Calculated properties

When Ta (Im-3m) is measured, the volume is 18.06 Å³/atom (diffraction). Ta in Im-3m was studied in revPBE, where its volume per atom equals 18.5 Å3/atom.
As measured, PbBr2 (Pnma) has a volume of 30.32 Å³/atom (diffraction). Within r2SCAN+D4, cotunnite-type PbBr2 in Pnma is found to have a volume per atom of 30.8 Å3/atom.
In the lab, Cr3C2 (Pnma) shows a volume of 8.98 Å³/atom (diffraction). Cr3C2 in Pnma was studied in DFT-PBEsol, where its volume per atom equals 8.5 Å3/atom.
As measured, FeSe2 (Pnnm) has a volume of 16.48 Å³/atom (50 K, diffraction). marcasite-type FeSe2 was studied in BEEF-vdW, where its volume per atom equals 17.0 Å3/atom.
When Ta2K3AsSe11 (Cc) is measured, the volume is 27.78 Å³/atom (diffraction). Ta2K3AsSe11 in Cc was studied in r2SCAN-L, where its volume per atom equals 28.7 Å3/atom.
Within optB88-vdW, Pd3Si in Pnma is found to have a volume per atom of 14.9 Å3/atom.
As measured, Nb2Tl4S11 (P-1) has a volume of 25.44 Å³/atom (diffraction). Within MS2, Nb2Tl4S11 in P-1 is found to have a volume per atom of 26.4 Å3/atom.
V2Ag4O7 in Pbca was studied in r2SCAN0, where its volume per atom equals 13.7 Å3/atom.
Within rVV10, L21 AlHfPd2 is found to have a volume per atom of 16.9 Å3/atom.
In the lab, FeBiO3 (R3c) shows a volume of 12.40 Å³/atom (10 K, diffraction). Within vdW-DF3-opt2, R-phase FeBiO3 is found to have a volume per atom of 12.3 Å3/atom.
Experiment gives GdFeO3 (Pnma) a volume of 11.50 Å³/atom (diffraction). Within r2SCAN+D4, GdFeO3 in Pnma is found to have a volume per atom of 11.4 Å3/atom.
In experiments on ZnLa2BaO5 (I4/mcm), the volume is 15.37 Å³/atom (diffraction). Within B3LYP, ZnLa2BaO5 in I4/mcm is found to have a volume per atom of 15.9 Å3/atom.